First-principles data

| compound | symmetry | system | method | remark | result | experiment |
|---|---|---|---|---|---|---|
| LaCu2InO4 | P-3m1, No. 164 | - | vdW-DF-C09 | without LO-TO splitting | ω_max(Γ) 691 cm-1 | - |
| CuGeSbTe | R3m, No. 160 | +3.6% shear strain between [0001] and [11-20] | r²SCAN+SOC | - | electronic density of states near the Fermi level (within about 0.2 eV) 0.177 states/eV per atom; mean carrier speed at the Fermi energy 4.727 10⁵ m/s | - |
| Ca2MgN2 | C2/m, No. 12 | +1% biaxial strain in the (001) plane | r2SCAN | - | volume 18 Å3/atom | - |
| stannite Cu2ZnSiTe4 | I-42m, No. 121 | -2.4% biaxial strain in the (100) plane | HSE06 | - | theoretical band gap Eg 1.0 eV | unstrained Cu2ZnSiTe4 (tetragonal, I-42m): band gap = 1.47 eV |
| Sc3BiSe4Te2 | Cm, No. 8 | - | rVV10 | - | ΔEf -1.2 eV/atom | - |
| Cs2ScInBr6 | R-3 | - | LDA | doubtful | me* 1.28 m0 | - |
| HgInBr | F-43m, No. 216 | - | PBEsol | - | compression modulus 21 GPa | - |
| NiAg2Cu3 | P2/m | - | HSE06 | - | volume 14 Å3/atom | - |
| wurtzite SiGe | P63mc | +2.4% shear strain between [11-20] and [0001] | LDA | - | strain energy per atom 1.736 meV per atom; τ 1.099 GPa | - |
| Ti3Al | Pmmn, No. 59 | - | LDA | - | volume 16 Å3/atom | Ti3Al (P63/mmc): volume = 16.72 Å³/atom (300 K, diffraction) |
| KLuS2 | R-3m, No. 166 | - | SCAN | doubtful: it includes the strain energy of another functional's geometry | ΔEf -2.2 eV/atom | - |
| Mg4CdZnO6 | P-3m1 | - | PBEsol | - | min. optical phonon freq. at Γ (imag. as negative) 73.11 cm-1; one-third of the trace of the high-frequency dielectric tensor 3.956; onset energy of strong light absorption (abs. coeff. 10/μm) 3.703 eV; reflectance R at λ = 589 nm 12.81 %; RI at 589 nm 2.115; absorption index k at 589 nm 0.001 | - |